Calculations on MgZn₃Sn₂O₈ [R3̄m] with r2SCAN+D3(BJ)-ATM yield a volume of 11.4 Å³ per atom.

With PBEsol, we obtain for the (010) HfZrO₄ surface [Pc] (15.1 Å thick layer) a surface energy of 1.89 J/m².

With r2SCAN+D3(BJ), we obtain for In substituting for Hf (next to 6 S) in Hf2S3Se [P3m1] (1 in 8) a substitution energy of 4.71 eV.

With PBEsol, we obtain for the (110) NaBi surface [P4/mmm] (12.0 Å thick layer) a mean distance to the nearest neighbour of 3.326 Å, a distance between the film's outermost nuclei of 10.20 Å and a shortest distance between two atoms of 3.237 Å.

Calculations on CdZn₄S₅ [R3m] with PET-OMat-S+D3(BJ) (machine-learned potential) yield an elastic constant C44 of 23.98 GPa.

Calculations on the (101̄0) FeBC surface [P6₃mc] (7.1 Å thick layer) with PBE yield a surface energy of 2.00 J/m².

With PET-OMAD-S (machine-learned potential), we obtain for CsRb₂Sn₃I₉ [P3̄m1] (remark: doubtful: the cell and its end members may not have kept one structure) an energy of mixing from CsSnI3 and RbSnI3 in the Pm-3m structure of -1.809 meV/atom.

With PBE+D3(BJ), we obtain for a sheet of W₂S₃Se [Cm] (3 monolayers) (remark: doubtful) an electron affinity of 4.77 eV.

With PBEsol, we obtain for the neutral oxygen self-interstitial in CdZn₃O₄ [Amm2] (periodic cell with 32 atoms) a calculated widest gap near the Fermi level of 0.484 eV and a calculated gap between filled and empty levels of 0.484 eV. When CdZn3O4 (alloy, P63mc) is measured, the band gap is 2.46 eV (film, near-band-edge luminescence).

With PBE, we obtain for lanthanum at the tantalum position in a sheet of TaWS₄ (substitution level 1/6) a density of states within about 0.4 eV of the Fermi level of 0.356 states/eV per atom.

Calculations on the (110) surface of CoAgAl2 [P4/mmm] (4.1 Å film) with LDA (remark: doubtful) yield a spin polarisation near the Fermi level of -14.71 %.

With r2SCAN+D3(BJ), we obtain for a neutral selenium-site vacancy (site 2 of 4) in NbW₃Se₈ [Pmm2] (24-site supercell, all Δμ = 0 relative to the elemental phases) a formation energy of 2.98 eV.

Calculations on the (112̄0) ferroelectric LiNbO₃ surface [R3c] (7.6 Å thick layer) with LDA yield a mean distance to the nearest neighbour of 1.871 Å, a distance between the film's outermost nuclei of 7.733 Å and a shortest distance between two atoms of 1.757 Å.

Calculations on the (110) W₄Mo₃ surface [I4/mmm] (8.9 Å thick layer) with r2SCAN yield a work function of 4.78 eV.

Calculations on the (112̄0) wurtzite ZnS surface (5.8 Å thick layer) with HSE06@PBE yield a calculated smallest direct gap of 3.922 eV. Experiment gives bulk ZnS (2H, P63mc) a band gap of 3.91 eV (2 K, gap at Gamma).

Calculations on the (112̄0) In₂CS surface [R3m] (7.6 Å thick layer) with PBEsol yield an electron affinity of 4.38 eV.

Calculations on a (100) film of TaW (about 11 Å thick, with Nb for the outermost W) with PBEsol yield a work function of 3.98 eV.

Calculations on FeS [P4/nmm] with rev-vdW-DF2 yield a density of states within about 0.2 eV of the Fermi level of 0.528 states/eV per atom and a mean Fermi velocity of 3.122 10⁵ m/s.

Calculations on mercury at the silver position in Mg₂PdAg [Cmmm] (+1.2% biaxial strain in the (110) plane, 1/8 doping) with PW91 yield a density of states within about 0.4 eV of the Fermi level of 0.339 states/eV per atom.

With PBEsol, we obtain for fluorine at the oxygen position (site 3 of 8) in MgZn₇O₈ [Pm] (substitution level 1/16) a calculated widest gap near the Fermi level of 0.776 eV and a calculated gap between filled and empty levels of 0.000 eV.

Calculations on WMo2Ni2 [C2/m] with PBE yield a lattice constant a of 8.805 Å, a lattice constant b of 2.634 Å, a lattice constant c of 6.682 Å, a density of 11.74 g/cm³, a mean distance to the nearest neighbour of 2.604 Å and a β of the conventional cell of 115.8 °.

Calculations on a sheet of Ge2SSe [P21/m] (2 layers) with r2SCAN yield an electron affinity of 3.51 eV.

Calculations on the (001) monoclinic HfO₂ surface [P2₁/c] (10.5 Å thick layer) with r2SCAN yield a mean distance to the nearest neighbour of 1.995 Å, a distance between the film's outermost nuclei of 9.895 Å and a shortest distance between two atoms of 1.964 Å.

With LDA, we obtain for CdSnIBr₃ [Cm] a hole mass (harmonic mean over directions) of 1.107 m_e.

Calculations on L12 Fe₃Ni with EAM (force field) yield a volume of 10.6 Å³ per atom.

With r2SCAN, we obtain for the (112̄0) Pb₂PF surface [R3̄m] (8.3 Å thick layer) an ionization potential of 4.16 eV.

With WC, we obtain for the (110) zinc-blende BP surface (6.4 Å thick layer) an electron affinity of 4.96 eV.

Calculations on Bi substituting for Sn in Hf2SnSiO8 [I-4m2] (1 in 4) with LDA yield a net spin moment of the cell of 1 μB and a largest spin moment on one atom of 0.160 μB.

With PBE, we obtain for zinc at the gallium position in GaSb [R3m] (-1.5% biaxial strain in the (111) plane, 1/16 doping) a lattice constant a of 4.328 Å, a lattice constant c of 10.81 Å, a mean distance from the doped site to its 4 nearest neighbours of 2.628 Å and a change in volume per atom of -0.275 %.

Calculations on Mg₃ZnO₄ [Pm3̄m] with revPBE yield an energy of mixing from MgO and ZnO in the Fm-3m structure of -4.191 meV/atom.

Calculations on a sheet of β-InSe (3 monolayers) with r2SCAN yield an electron affinity of 4.52 eV. As measured, InSe (layered, R3m) has an electron affinity of 4.45 eV (few layers).

With HSE06@PBE, we obtain for a (10-10) film of InN (roughly 12 Å in thickness, outermost In sites occupied by Al) an electron affinity of 4.78 eV.